- HgSe2Zn [P6_3mc, #186], in the HgZnS2 lattice: Stillinger-Weber (force field) Voigt–Reuss–Hill shear modulus 23.57 GPa, isotropic Young's modulus in the Voigt–Reuss–Hill (VRH) scheme 65.09 GPa, c11 105.5 GPa, c12 68.96 GPa, c13 84.75 GPa, c33 165.2 GPa
- NbO4V [I4_1md, #109], FM: RPBE net magnetization 0.33 Bohr magnetons per atom
- rock-salt ZrN [Fm-3m]: WC (remark: without LO-TO splitting) highest phonon wavenumber at q = 0 (without LO–TO splitting) 493 cm-1
- N2OSiTi [Cc, #9], at a pressure of 4 GPa: DFT-r2SCAN (remark: doubtful) effective mass of electrons 3.26 m₀
- FeLa2S6Zr [Fm-3m, #225]: MACE-MPA-0 (machine-learned potential) (remark: without LO-TO splitting) highest phonon wavenumber at q = 0 (without LO–TO splitting) 424 cm-1
- Ge7Si [P3m1]: PET-MAD-S 1.6 (machine-learned potential) formation energy from the elements 0.01 eV per atom
- F6FeO3V2 [C2, #5]: DFT-r2SCAN net magnetization 0.33 Bohr magnetons per atom
- MgO4Zn3 [P3m1, #156], -2.25% biaxial (10-10) strain at constant perpendicular cell length: vdW-DF-C09 calculated E_gap 1.23 eV [observed: Mg0.25Zn0.75O (alloy, wurtzite, P63mc): band gap = 3.8 eV (film, 300 K, optical absorption)]